{"compound": "LiSrAs", "space_group": "#129", "measured": "LiSrAs (Pnma): volume = 23.13 Å³/atom (295 K, diffraction)", "method": "SOGGA", "cell volume per atom [Å³ per atom]": 22.6}
{"compound": "tellurium", "space_group": "#152", "system": "at a pressure of 0.5 GPa", "method": "LDA", "lowest optical phonon frequency at Γ (imaginary shown as negative) [cm⁻¹]": 78.09}
{"compound": "elemental silicon-III", "measured": "volume = 18.26 Å³/atom (diffraction)", "method": "MS1", "cell volume per atom [Å³ per atom]": 18.3}
{"compound": "ordered CuGa0.5Al0.5S1.5Se0.5", "space_group": "#1", "system": "constrained to the Cu2InAlS3Se lattice", "method": "r²SCAN", "lowest optical phonon frequency at Γ (imaginary shown as negative) [cm⁻¹]": 74.99}
{"compound": "HgZn3O4", "space_group": "P-4m2", "method": "HSE06", "theoretical band gap [eV]": 1.06}
{"compound": "dilead trioxide", "space_group": "#14", "system": "at a pressure of 4 GPa", "method": "PBEsol", "lowest optical phonon frequency at Γ (imaginary shown as negative) [cm⁻¹]": 45.07}
{"compound": "LiLaSTe", "space_group": "#156", "method": "LDA+SOC", "cell volume per atom [Å³ per atom]": 27.6}
{"compound": "B3N2P", "space_group": "#44", "system": "under biaxial strain of +1.2% in the (100) plane", "method": "r²SCAN", "ΔE vs. the undeformed cell [meV per atom]": 4.847, "⟨σ∥⟩ (tension positive) [GPa]": 8.643}
{"compound": "MnTe", "space_group": "Cmc21", "system": "-1.2% biaxial strain in the (100) plane", "measured": "unstrained MnTe (hexagonal, P63/mmc): density = 6 g/cm³ (298 K)", "method": "PBEsol", "a-axis lattice constant [Å]": 4.441, "unit-cell edge length b [Å]": 7.284, "c [Å]": 7.099, "volumetric mass density [g/cc]": 5.281, "nearest-neighbor distance averaged over all atoms [Å]": 2.646, "shortest center-to-vertex distance in the Te coordination polyhedron [Å]": 2.646}
{"compound": "ScLaInSn", "space_group": "#216", "method": "PBEsol", "remark": "without LO-TO splitting", "highest-frequency Γ mode without LO–TO splitting [cm⁻¹]": 142}
{"compound": "TaIrNi", "space_group": "#194", "method": "r²SCAN", "density of states within about 0.2 eV of the Fermi energy [states/eV per atom]": 0.252, "Drude plasma energy ħω_p averaged over directions [eV]": 2.977, "basal-plane Drude plasma energy ħω_p [eV]": 2.527, "Drude plasma energy ħω_p along the c axis [eV]": 3.717, "(ρλ)_avg over directions [10⁻¹⁶ Ω m²]": 26.94, "basal-plane ρλ [10⁻¹⁶ Ω m²]": 38.52}
{"compound": "W5NbRh2", "space_group": "#115", "method": "r²SCAN", "density of states within about 0.2 eV of the Fermi energy [states/eV per atom]": 1.084}
{"compound": "ScPt2Zn3", "space_group": "P6/mmm", "system": "+1% biaxial strain in the (0001) plane", "method": "HISS", "cell volume per atom [Å³ per atom]": 16.4}
{"compound": "NbVW2", "space_group": "#123", "method": "optPBE-vdW", "cell volume per atom [Å³ per atom]": 15.9}
{"compound": "aluminium antimonide", "space_group": "#136", "system": "-1% uniaxial deformation along [110]", "measured": "unstrained AlSb (F-43m): volume = 28.86 Å³/atom (diffraction)", "method": "LC-ωPBE", "cell volume per atom [Å³ per atom]": 29.3}
{"compound": "K2CdGeO4", "space_group": "I-4", "method": "PBEsol", "remark": "without LO-TO splitting", "highest-frequency Γ mode without LO–TO splitting [cm⁻¹]": 723}